First-principles data

The neutral tantalum vacancy (VTa) (next to 3 Al, 12 Mn and 1 Ta) in Ta2CrMn8Al (P3m1, #156) (36-atom cell) was studied in PBEsol, where its density of states within about 0.4 eV of the Fermi level equals 1.229 states/eV per atom, its spin polarisation near the Fermi level equals -0.61 %, its net spin moment of the cell equals 1.221 μB and its largest spin moment on one atom equals 0.440 μB.

Sn substituting for In in La6In2NO (Fm-3m) (1 in 8) was studied in HSE06 (remark: doubtful), where its density of states within about 0.4 eV of the Fermi level equals 0.397 states/eV per atom.

Indium-site silicon (SiIn) in Ir3InAl2 (P4/mmm, #123) (1 in 4) was studied in WC (remark: doubtful), where its density of states within about 0.4 eV of the Fermi level equals 0.243 states/eV per atom.

The neutral indium vacancy (VIn) in IrZnIn2 (P6_3/mmc, #194) (32-atom cell) was studied in r2SCAN, where its density of states within about 0.4 eV of the Fermi level equals 0.301 states/eV per atom.

Ge substituting for Si (5-fold site) in Ba2Au4AgSi3 (C222) (1 in 9) was studied in PBEsol, where its density of states within about 0.4 eV of the Fermi level equals 0.393 states/eV per atom.

Within PBEsol, Cr3Au5 (Cmmm, #65) (remark: not the ground state) is found to have a density of states within about 0.4 eV of the Fermi level of 0.835 states/eV per atom, a spin polarisation near the Fermi level of 42.06 % and a largest spin moment on one atom of 3.684 μB.

Indium-site gallium (GaIn) in Pt4Pd5In4 (P-1, #2) (1 in 8) was studied in r2SCAN+SOC, where its density of states within about 0.4 eV of the Fermi level equals 0.415 states/eV per atom.

Within HSE12s, MnCoSb (Fm-3m) is found to have a density of states within about 0.4 eV of the Fermi level of 0.383 states/eV per atom, a spin polarisation near the Fermi level of -33.14 % and a largest spin moment on one atom of 4.652 μB.

Within BEEF-vdW, boron-site aluminum (AlB) (8-fold site) in CaW2B6 (Immm, #71) (1 in 18) is found to have a density of states within about 0.4 eV of the Fermi level of 0.301 states/eV per atom.

Ti5Ge3 (P6_3/mcm, #193) was studied in r2SCAN-L, where its density of states within about 0.4 eV of the Fermi level equals 0.740 states/eV per atom.

Within vdW-DF3-opt1, aluminum-site cadmium (CdAl) (3-fold site) in π-phase Mg3FeAl9Si5 (1 in 18) is found to have a density of states within about 0.4 eV of the Fermi level of 0.236 states/eV per atom.

A neutral B interstitial in Y6Zn5Sn (Immm) (24-atom cell) was studied in HSE06, where its density of states within about 0.4 eV of the Fermi level equals 0.520 states/eV per atom.

Experimentally, Ni (Fm-3m) has an ordered moment of 0.62 μB (for Ni, neutron scattering). Ni (Fm-3m, #225) was studied in PBEsol, where its density of states within about 0.4 eV of the Fermi level equals 1.521 states/eV per atom, its spin polarisation near the Fermi level equals -65.21 % and its largest spin moment on one atom equals 0.616 μB.

Within r2SCAN+SOC, ScPdSi (P31m, #157) is found to have a density of states within about 0.4 eV of the Fermi level of 0.493 states/eV per atom.

Within HSE06, neutral oxygen in an interstitial position (O_i) in Co9B2Ge4 (I-42m, #121) (30-atom cell) is found to have a density of states within about 0.4 eV of the Fermi level of 0.171 states/eV per atom, a spin polarisation near the Fermi level of 11.81 %, a net spin moment of the cell of 20.16 μB and a largest spin moment on one atom of 1.522 μB.

Within HSE06, SrPd2Al (P6_3/mmc, #194) is found to have a density of states within about 0.4 eV of the Fermi level of 0.346 states/eV per atom.

Within r2SCAN+rVV10, Ti5Cu3 (P4/mmm) is found to have a density of states within about 0.4 eV of the Fermi level of 0.840 states/eV per atom.

Tin-site gallium (GaSn) (site 4 of 6) in AuCuInSn3 (P3m1, #156) (1 in 18) was studied in PBEsol, where its density of states within about 0.4 eV of the Fermi level equals 0.387 states/eV per atom.

Titanium-site tin (SnTi) in B11 TiAg (P4/nmm, #129) (1 in 16) was studied in r2SCAN+D3(BJ)-ATM, where its density of states within about 0.4 eV of the Fermi level equals 0.518 states/eV per atom.

Aluminum-site antimony (SbAl) in beta-NiAl (1 in 16) was studied in r2SCAN, where its density of states within about 0.4 eV of the Fermi level equals 0.400 states/eV per atom.

ZrTiSe4 (P2/m, #10) was studied in HSE12, where its density of states within about 0.4 eV of the Fermi level equals 0.023 states/eV per atom.

ZnIn2 (Fm-3m) was studied in r2SCAN+SOC (remark: doubtful), where its density of states within about 0.4 eV of the Fermi level equals 0.294 states/eV per atom.

CsKUBr6 (F-43m, #216) was studied in HSE06 (remark: doubtful), where its density of states within about 0.4 eV of the Fermi level equals 0.467 states/eV per atom and its spin polarisation near the Fermi level equals 100 %.

Nitrogen-site oxygen (ON) in Sr2RhAuN (P4/mmm, #123) (1 in 6) was studied in HSE06, where its density of states within about 0.4 eV of the Fermi level equals 0.312 states/eV per atom.

Within PBEsol, VCr5 (Cmmm, #65) is found to have a density of states within about 0.4 eV of the Fermi level of 0.622 states/eV per atom.

Ta3Ru (Fm-3m, #225) was studied in r2SCAN+rVV10, where its density of states within about 0.4 eV of the Fermi level equals 0.615 states/eV per atom.

IrRh2Al4 (Cmmm) was studied in OFR2, where its density of states within about 0.4 eV of the Fermi level equals 0.363 states/eV per atom.

Within r2SCAN, Nb2TiC3 (C2/m, #12) is found to have a density of states within about 0.4 eV of the Fermi level of 0.321 states/eV per atom.

Aluminum-site lead (PbAl) (next to 6 Al, 4 Ni and 4 Ru) in RuRhNiAl3 (P4mm, #99) (16.7% Pb) was studied in PBEsol, where its density of states within about 0.4 eV of the Fermi level equals 0.381 states/eV per atom.

Within HSE06+D3(BJ), selenium-site antimony (SbSe) in 2H-NbSe2 (1 in 36) (remark: doubtful: the cells may differ in a second way, such as a distortion that only some of them made, so their differences needn't come from the stated change) is found to have a density of states within about 0.4 eV of the Fermi level of 0.453 states/eV per atom.

A neutral germanium antisite on the gold site (GeAu) in CaAuAl4Ge2 (R-3m, #166) (32-atom cell) was studied in HSE06, where its density of states within about 0.4 eV of the Fermi level equals 0.109 states/eV per atom.

Within MS0, the neutral tellurium vacancy (VTe) in InGa2Te4 (I-4, #82) (35-atom cell) is found to have a density of states within about 0.4 eV of the Fermi level of 0.220 states/eV per atom.